Simulation summary

rhombohedral Al4C3 (R-3m), +3% biaxial strain in the (0001) plane, other dimensions held / GGA-PBE (remark: without LO-TO splitting) / highest zone-center phonon: 831 cm-1 [lab value: unstrained Al4C3 (R-3m): highest zone-centre phonon = 864.4 cm⁻¹ (powder, Raman)]
Al3NPAs (#156) / GGA-PBE / volume: 18 Å³/atom
AgTaS3 (#161) / vdW-DF-cx / lowest optical phonon at the zone centre (negative if imaginary): 52.72 cm⁻¹
TiSn2S6 (#164), constrained to the TiSn2Se6 lattice / PBE+D3(BJ) / theoretical smallest direct gap: 0.543 eV
MoSn3S8 (#166), -1.2% biaxial strain parallel to (11-20) / MACE-MPA-0 (machine-learned potential) / volume: 23 Å³/atom
Ni2Cl3Br (C2/m), +1% biaxial strain in the (001) plane / rev-vdW-DF2 / volume: 21 Å³/atom
hafnium(IV) oxide (HfO2) (#137), (001) biaxial strain, ε_∥ = +1.5%, ε_⊥ = 0 / GGA-PBEsol / theoretical smallest direct gap: 4.441 eV [lab value: unstrained HfO2 (monoclinic, P21/c): smallest direct gap = 5.61 eV (powder, 300 K, diffuse reflectance)]
CdSb2 (#11) / PBE+D3 (remark: doubtful) / density of states within about 0.2 eV of the Fermi level: 0.383 states/eV per atom